SevenNet-0 (machine-learned potential) run on NbW3S4Se4 (Pm), neutral Se vacancy (site 1 of 4), 24-atom cell, from the pure elements (remark: doubtful: it includes the strain energy of another functional's geometry) finished: defect formation energy = 2.83 eV
SCAN run on GaLiGe (P6_3mc), (11-20) surface plane, 4.2 Å slab finished: electron affinity = 3.51 eV
PBEsol run on shandite Rh3Sn2S2 (R-3m) finished: density of states within about 0.4 eV of the Fermi level = 0.455 states/eV per atom
PBE run on Nb2Ba4O9 (P6_3/m), La_Ba (site 3 of 3), 1 out of 8 (remark: doubtful: it includes the strain energy of another functional's geometry) finished: substitution energy = -0.27 eV
revPBE run on In6N5P (P3m1), Sn_In (site 6 of 6), 16.7% Sn substitution finished: density of states within about 0.4 eV of the Fermi level = 0.151 states/eV per atom
rev-vdW-DF2 run on MoTaS4 (P-6m2), I_S (next to 3 Ta), 1 out of 16 (remark: doubtful: it includes the strain energy of another functional's geometry) finished: substitution energy = 0.90 eV
SevenNet-l3i5 (machine-learned potential) run on rhombohedral In2O3, (0001) surface plane, 9.7 Å slab finished: surface energy = 0.99 J/m2
PBEsol run on PtCoGeSi (P2_1), (100) surface plane, 14.4 Å slab finished: density of states within about 0.2 eV of the Fermi level = 0.566 states/eV per atom
LDA run on Ni3Pd (Pmmn), (100) surface plane, 8.3 Å slab finished: net moment = 0.58 μB/atom
PW91 run on ZnMgSe2 (P3m1), (11-20) surface plane, 4.1 Å slab finished: ionization energy = 6.31 eV
HSE06@PBE run on WMoS4 (Cm), sheet, 2 layers finished: computed smallest direct gap = 2.192 eV; vs lab value: bulk WMoS4 (alloy, P63/mmc): smallest direct gap 1.92 eV (80 K, reflectance)
PBEsol run on In2SnGeO6 (R3) finished: lattice constant a = 5.435 Å, lattice constant c = 15.03 Å, density = 6.699 g/cm³, mean distance to the nearest neighbour = 2.004 Å, mean distance from In to its 6 nearest neighbours = 2.213 Å
r²SCAN run on Ag2Pt3 (C2/m) finished: volume = 16.0 Å³/atom
r²SCAN run on Pd5MgP (P4/mmm), neutral Mg_Pd (12-fold site), 28 atoms per supercell finished: mean outward shift of the defect site's first shell of neighbours = 0.014 Å, largest shift of a host atom = 0.132 Å
PBEsol run on SnSi3CGe3 (Cm) finished: lattice constant a = 12.56 Å, lattice constant b = 3.841 Å, lattice constant c = 6.626 Å, density = 4.565 g/cm³, mean distance to the nearest neighbour = 2.186 Å, β of the conventional cell = 99.76 °
MACE-MPA-0 (machine-learned potential) run on In2AlScO6 (Cm) (remark: doubtful: this method may have relaxed the cell to another structure than the given one) finished: shear modulus (Hill average) = 47.92 GPa, Young's modulus (Hill average) = 119.1 GPa, highest zone-centre vibration of the computed cell = 741.6 cm⁻¹
r²SCAN+D3(BJ) run on SnMgO2 (Cm), N_O (site 5 of 6), 1 out of 16 finished: computed widest gap near the Fermi level = 1.195 eV, computed gap between filled and empty levels = 0.341 eV
GLLB-SC run on Si5C3Ge2 (C2) finished: computed band gap = 1.06 eV
rVV10 run on 1T-FeI2, neutral H_i, 27-atom cell, Fe-rich growth conditions finished: defect formation energy = 0.87 eV
revPBE+D3(BJ) run on AlGaNP (P3m1), Sn_Al (3-fold site), 1 out of 8 finished: computed gap between filled and empty levels = 0.000 eV
PBEsol run on Ta2C, (10-10) film, about 8 Å thick, with V for the outermost Ta finished: net moment = 0.34 μB/atom
r²SCAN run on Heusler Pd2LiGe (Fm-3m) finished: lattice constant a = 6.027 Å; vs lab value: a = 6.008 Å (Heusler L21, 300 K, powder XRD)
PBEsol run on NbZrHfN3 (P3m1), (11-20) surface plane, 6.3 Å slab finished: density of states within about 0.2 eV of the Fermi level = 0.530 states/eV per atom
SCAN run on Sn2SSeTe2 (P3m1), neutral V_Te (site 2 of 2), 24-atom supercell, elemental reference states (remark: doubtful: it includes the strain energy of another functional's geometry) finished: defect formation energy = 0.21 eV